Cs2AgI3 (Pnma): calculated and measured properties

Volume. Calculations give 45.17 Å³/atom with r2SCAN+rVV10 and 45.09 Å³/atom with HSEsol. Experiment gives 45.63 Å³/atom (diffraction).